DFT results

Experimentally, GeO2 (rutile, P42/mnm) at ambient pressure has a = 4.395, c = 2.859 Å and a density of 6.286 g/cm³ (293 K, X-ray). rutile GeO2 (space group P42/mnm) (at 1.5 GPa) was studied in PBEsol, where its a-axis length equals 4.418 Å, its length of lattice vector c equals 2.883 Å, its volumetric mass density equals 6.175 g cm⁻³, its average nearest-neighbor distance equals 1.883 Å, its distance from germanium to the closest atom in its first coordination shell equals 1.883 Å and its d_max from Ge to its first coordination shell equals 1.912 Å.
Experiment gives NiSbS (P213) a = 5.88 Å (NiSSb type) and a density of 6.65 g/cm³ (ullmannite). Within PBEsol, cubic NiSbS (space group P213) is found to have an a-axis length of 5.857 Å, a volumetric mass density of 7.025 g cm⁻³ and an average nearest-neighbor distance of 2.398 Å.
In the lab, BN (cubic (zincblende), F-43m) at ambient pressure shows a density of 3.5 g/cm³ (X-ray lattice constant). In the lab, BN (zinc blende, F-43m) shows a = 3.615 Å (high-pressure form). Within PBEsol, cubic BN (space group F-43m) (10 GPa) is found to have an a-axis length of 3.578 Å, a volumetric mass density of 3.598 g cm⁻³, an average nearest-neighbor distance of 1.549 Å, a distance from boron to the closest atom in its first coordination shell of 1.549 Å, a d_max from B to its first coordination shell of 1.549 Å and a relative volume change of -2.441 %.
In the lab, Ni3Sn2S2 (R-3m) at ambient pressure shows a = 5.471, c = 13.209 Å (powder neutron diffraction at room temperature). In the lab, Ni3Sn2S2 (rhombohedral, R-3m) at ambient pressure shows a density of 6.97 g/cm³ (calculated from X-ray cell). Within PBEsol, shandite-type Ni3Sn2S2 (space group R-3m) (at 7.5 GPa) is found to have an a-axis length of 5.268 Å, a length of lattice vector c of 12.86 Å, a volumetric mass density of 7.696 g cm⁻³, an average nearest-neighbor distance of 2.290 Å, a distance from nickel to the closest atom in its first coordination shell of 2.154 Å and a d_max from Ni to its first coordination shell of 2.154 Å.
Experimentally, unstrained SrGaSnH (P3m1) has a = 4.483, c = 5.191 Å (diffraction). Within PBEsol, trigonal strontium gallium tin hydride SrGaSnH (space group P3m1) ((0001) biaxial strain, ε = -0.8%) is found to have an a-axis length of 4.387 Å, a length of lattice vector c of 5.047 Å, a volumetric mass density of 5.470 g cm⁻³, an average nearest-neighbor distance of 2.164 Å, a distance from gallium to the closest atom in its first coordination shell of 1.734 Å and a d_max from Ga to its first coordination shell of 1.734 Å.
W2CSi (space group P-6m2) was studied in PBEsol, where its a-axis length equals 2.969 Å, its length of lattice vector c equals 6.502 Å, its volumetric mass density equals 13.64 g cm⁻³ and its average nearest-neighbor distance equals 2.288 Å.
In experiments on KLiTe (P4/nmm), a = 4.839 Å (Guinier X-ray powder diffraction). KLiTe (space group P4/nmm) was studied in PBEsol, where its a-axis length equals 4.778 Å, its length of lattice vector c equals 7.653 Å, its volumetric mass density equals 3.301 g cm⁻³ and its average nearest-neighbor distance equals 3.058 Å.
Experiment gives LiAu3 (Pm-3m) a = 3.973 Å (diffraction). L12 LiAu3 was studied in PBEsol, where its a-axis length equals 3.982 Å, its volumetric mass density equals 15.72 g cm⁻³ and its average nearest-neighbor distance equals 2.816 Å.
When LaC2 (tetragonal CaC2-type, I4/mmm) at ambient pressure is measured, a = 3.932, c = 6.574 Å (powder XRD). When LaC2 (tetragonal, I4/mmm) at ambient pressure is measured, the density is 5.25 g/cm³. tetragonal LaC2 (8 GPa) was studied in PBEsol, where its a-axis length equals 3.787 Å, its length of lattice vector c equals 6.430 Å, its volumetric mass density equals 5.867 g cm⁻³, its average nearest-neighbor distance equals 1.717 Å, its distance from carbon to the closest atom in its first coordination shell equals 1.291 Å and its d_max from C to its first coordination shell equals 1.291 Å.
Experimentally, BeS (F-43m) has a = 4.862 Å (zinc blende) and a density of 2.36 g/cm³ (cubic, 298 K). zinc-blende BeS (space group F-43m) was studied in PBEsol, where its a-axis length equals 4.837 Å, its volumetric mass density equals 2.411 g cm⁻³, its average nearest-neighbor distance equals 2.094 Å, its distance from beryllium to the closest atom in its first coordination shell equals 2.094 Å and its d_max from Be to its first coordination shell equals 2.094 Å.
Measurements on PdCdF6 (R-3) find a = 5.08, c = 14.39 Å (LiSbF6 type) and a density of 5.07 g/cm³ (LiSbF6 type, direct density measurement). Within PBEsol, PdCdF6 (space group R-3) is found to have an a-axis length of 5.111 Å, a length of lattice vector c of 14.39 Å, a volumetric mass density of 5.093 g cm⁻³ and an average nearest-neighbor distance of 1.957 Å.
In the lab, unstrained RbO3Br (R3m) shows a = 6.218, c = 8.099 Å. Within r²SCAN, rhombohedral RbO3Br (space group R3m) ((0001) biaxial strain, ε = +0.5%) is found to have an a-axis length of 6.227 Å, a length of lattice vector c of 8.023 Å, a volumetric mass density of 3.946 g cm⁻³, an average nearest-neighbor distance of 1.951 Å, a distance from rubidium to the closest atom in its first coordination shell of 3.063 Å and a d_max from Rb to its first coordination shell of 3.154 Å.